Simulation summary

When ordered Ge0.25Si0.75O2 [C2] is calculated with DFT-PBEsol, the atomic volume is 15 Å³ per atom.
When NbN (Fm-3m) is measured, the volume is 10.50 Å³/atom (diffraction). When delta-NbN is calculated with DFT-PBE, the atomic volume is 11 Å³ per atom.
We ran WC on Hf3N2O3 [Cmc2_1] and found that its atomic volume is 14 Å³ per atom.
When NbVN2 [P-6m2] is calculated with DFT-PBEsol, the atomic volume is 9 Å³ per atom.
We ran MACE-MPA-0 (machine-learned potential) on NdGdV2O6 [P4/mmm] and found that its atomic volume is 12 Å³ per atom.
We ran PET-MAD-S 1.6 (machine-learned potential) on Ga3Al2InN3P3 [P31m] (+1.5% biaxial strain in the (11-20) plane) and found that its atomic volume is 16 Å³ per atom.
When ordered In0.75Ga0.25N [R3m] is calculated with RPBE, the atomic volume is 16 Å³ per atom.
Experiment gives Zn (P63/mmc) a volume of 15.21 Å³/atom (diffraction). We ran optB88-vdW on Zn [Fmmm] and found that its atomic volume is 16 Å³ per atom.
We ran DFT-PBEsol on BaTaNb2O6 [Cm] and found that its atomic volume is 14 Å³ per atom.
We ran DFT (LDA) on CoPtGeSi [Pmn2_1] and found that its atomic volume is 14 Å³ per atom.
We ran PET-OMAD-S (machine-learned potential) on NaLiSc2Se4 [P4/mmm] and found that its atomic volume is 20 Å³ per atom.
We ran DFT-PBE on Cd2SO4 [P2/c] and found that its atomic volume is 18 Å³ per atom.
Measurements on BaSi2 (P-3m1) find a volume of 25.20 Å³/atom (diffraction). We ran PET-OMat-S (machine-learned potential) on EuGe2-type BaSi2 and found that its atomic volume is 26 Å³ per atom.
When SnReSeTe3 [P3m1] is calculated with rev-vdW-DF2, the atomic volume is 27 Å³ per atom.
We ran DFT-PBEsol on MnPtNi6 [P4/mmm] (+2% uniaxial deformation along [110]) and found that its atomic volume is 11 Å³ per atom.
When LiCoO2 (R-3m) is measured, the volume is 8.06 Å³/atom (diffraction). When LiCoO2 [P6_3mc] is calculated with rSCAN, the atomic volume is 8 Å³ per atom.